Calculated properties

TiGa2 (Cmmm)
functional: PBEsol
V/N: 15 Å3/atom

orthorhombic Co<sub>4</sub>V<sub>2</sub>Si<sub>3</sub>Ge (#38)
functional: HSE06
V/N: 13 Å3/atom

rhombohedral GeSi<sub>8</sub>C (#160)
functional: r2SCAN
V/N: 18 Å3/atom

BaNaAlF6 (P312), at 1.5 GPa
functional: PBEsol
V/N: 15 Å3/atom
expt.: BaNaAlF6 (Pna21) at ambient pressure: volume = 13.93 Å³/atom (diffraction)

CaLaCu2Si4 (Amm2)
functional: PBEsol
V/N: 18 Å3/atom

Zr2RuPt3Si4 (P-4m2), at 5 GPa
functional: r2SCAN
V/N: 16 Å3/atom

Ba2Mg2Sb2O (I4/mmm)
functional: r2SCAN
V/N: 27 Å3/atom

tetragonal Mg<sub>2</sub>Cu<sub>2</sub>BiSb (magnesium copper bismuth antimonide) (#115)
functional: r2SCAN+SOC
V/N: 21 Å3/atom